TaAl5 (space group P-3m1) / PBEsol / density: 5.282 g/cm³ / mean distance to the nearest neighbour: 2.817 Å / mean distance from the Ta site to its 12 nearest neighbours: 2.854 Å
SnSi4C5 (space group Imm2), (001)-plane biaxial strain: -0.5% / PBEsol / mean electron effective mass: 0.29 m_e
CsScSeTe (space group Fmmm) / PBE / mean electron effective mass: 0.89 m_e
B2NP (space group R3m), (0001)-plane biaxial strain: -1% / LDA (remark: without LO-TO splitting) / highest zone-center phonon frequency: 1028 cm-1
GeSi3O8 (space group C2), (001)-plane biaxial strain: -1% / PBE / mean electron effective mass: 0.61 m_e
Ni2In-type MnCoSi (space group P6_3/mmc), in the unit cell of MnCoGe / LDA / density of states within about 0.2 eV of the Fermi level: 0.882 states/eV per atom / spin polarisation near the Fermi level: -19.68 % / largest spin moment on one atom: 2.155 μB; vs experiment: unstrained MnCoSi (TiNiSi type, Pnma): ordered moment = 3 μB (for Mn, approximate)
Bi2RuTiO6 (space group R3) / LDA (remark: doubtful: the gap is so narrow that the bands may be inverted) / hole mass (harmonic mean over directions): 1.517 m_e
Co2GeSi (space group P4/mmm), in the unit cell of Ru2GeSi / PBEsol / density of states within about 0.2 eV of the Fermi level: 0.693 states/eV per atom / mean Fermi velocity: 3.011 10⁵ m/s / spin polarisation near the Fermi level: -45.95 % / largest spin moment on one atom: 0.732 μB / Drude plasma energy (mean over directions): 4.843 eV / Drude plasma energy (in the basal plane): 5.189 eV
Ni3S4 (space group Fd-3m) / rev-vdW-DF2 / density of states within about 0.4 eV of the Fermi level: 0.631 states/eV per atom
LiPtGa2 (space group Fm-3m) / PBEsol / density of states within about 0.2 eV of the Fermi level: 0.225 states/eV per atom / mean Fermi velocity: 10.81 10⁵ m/s / shear modulus (Hill average): 38.03 GPa / Young's modulus (Hill average): 103.1 GPa / elastic constant C11: 138.5 GPa / elastic constant C12: 109.9 GPa
h-boron nitride (space group P6_3/mmc), at 3 gigapascals / r2SCAN+rVV10 / calculated band gap: 3.80 eV; vs experiment: BN (hexagonal, P63/mmc) at ambient pressure: band gap = 5.9 eV (direct)
MoCo2 (space group Fd-3m), +2.4% biaxial strain in the (001) plane, other dimensions held / PBEsol / net magnetic moment: 0.61 μB/atom
Ag9InSnSb (space group P4mm) / SevenNet-l3i5 (machine-learned potential) / volume: 19.6 Å³/atom
TiMoCoAl5 (space group P4/mmm) / RPBE / density of states within about 0.2 eV of the Fermi level: 0.735 states/eV per atom
Hf2GeSiO8 (space group Pm) / PET-OMat-S (machine-learned potential) (remark: without LO-TO splitting) / highest zone-center phonon frequency: 840 cm-1
scandium monoarsenide (ScAs) (space group P6_3/mmc), atoms initially in the NiAs-type arrangement / PBE / density of states within about 0.2 eV of the Fermi level: 0.183 states/eV per atom
WMoS3Se (space group P3m1), -1.5% biaxial strain in the (0001) plane, other dimensions held / GFN1-xTB (tight binding) (remark: doubtful: it relaxed to a cell whose proportions differ from the given one's by over 8%) / calculated smallest direct gap: 0.986 eV
SnSi5C3Ge3 (space group Pm) / PBEsol / calculated band gap: 0.00 eV
trigonal tellurium, -1.5% axial strain in the [11-20] direction / PBE+D3(BJ) / lattice constant a: 4.294 Å / lattice constant c: 5.984 Å / density: 6.716 g/cm³ / mean distance to the nearest neighbour: 2.937 Å / shortest distance from Te to its first shell of neighbours: 2.936 Å / longest distance from Te to its first shell of neighbours: 2.940 Å; vs experiment: unstrained Te (hexagonal, helical chains, P3121): a = 4.45, c = 5.95 Å (295 K); unstrained Te (hexagonal-rhombohedral, metallic, P3121): density = 6.24 g/cm³
Ta6O13 (space group C2/m), +1.6% biaxial strain in the (001) plane / PBE / longest distance from Ta to its first shell of neighbours: 2.183 Å / strain normal to the (001) plane: -0.776 %
Ge5SiN8 (space group F-43m), biaxially strained by +3% in the (111) plane, cell otherwise fixed / PBE / mean distance to the nearest neighbour: 1.935 Å / shortest distance from N to its first shell of neighbours: 1.835 Å / longest distance from N to its first shell of neighbours: 2.073 Å
SnSi5C6 (space group Pm), (001)-plane biaxial strain: +1.5% / GLLB-SC / calculated band gap: 2.03 eV
Mo2S3Se, sheet / HSE06 (remark: doubtful) / electron affinity: 3.93 eV
hexagonal trisodium antimonide (space group P6_3/mmc), (0001)-plane biaxial strain: +0.8% / HSE06@PBE / calculated smallest direct gap: 1.004 eV; vs experiment: Na3Sb (hexagonal, Na3As type, P63/mmc): band gap = 1.1 eV (n-type)
HfV3O8 (space group C2/m) / PET-OMat-S (machine-learned potential) / bulk modulus: 219 GPa
BiSbSeTe2, sheet / vdW-DF (remark: doubtful) / ionization energy: 5.34 eV
YLuAl2O6 (space group R3) / PBEsol / mean electron effective mass: 0.44 m_e
InAl3As4 (space group Amm2) / PBEsol / calculated smallest direct gap: 1.111 eV
BeZn3Te4 (space group Cm), Cm site ordering, fraction of unlike pairs = 46% / MACE-MPA-0 (machine-learned potential) / energy relative to the Cm order with 42% unlike pairs: -4.206 meV/atom
quartz-type boron arsenate (space group P3_121) / SevenNet-0 (machine-learned potential) / volume: 10.9 Å³/atom; vs experiment: volume = 10.25 Å³/atom (diffraction)
RuNi2Cu2 (space group C2/m), (100)-plane biaxial strain: +3% / PBEsol / longest distance from Ni to its first shell of neighbours: 2.660 Å / strain normal to the (100) plane: -3.834 %
TaMn2Al (space group Fm-3m) / WC / net magnetic moment: 0.50 μB/atom